First-principles data

crystal & symmetry & theory & spin-conserving E$_g$^dir (G0W0/HSE06) [eV] & exchange splitting of the conduction band minimum from G0W0 on top of HSE06 [eV] & E$_g$ (G0W0/HSE06) [eV] & energy separation between spin-up and spin-down valence band maxima from one-shot GW on HSE06 [eV] & measured \\
\hline
CoF2 & Fm-3m & G0W0@HSE06 & 7.45 & 0.00 & 7.36 & 0.00 & - \\
nickel trifluoride & No. 148 & G0W0@HSE06 & 3.23 & 0.20 & 3.00 & 0.67 & - \\
rock-salt cobalt(II) oxide & No. 225 & G0W0@HSE06 & 4.69 & 0.00 & 3.72 & 0.00 & - \\
orthorhombic CrVO4 & Cmcm & G0W0@HSE06 & 4.44 & 0.00 & 4.18 & 0.00 & optical gap = 2.62 eV (from a Tauc plot for direct transitions, at room temperature, by optical absorption, on a pressed polycrystalline pellet) \\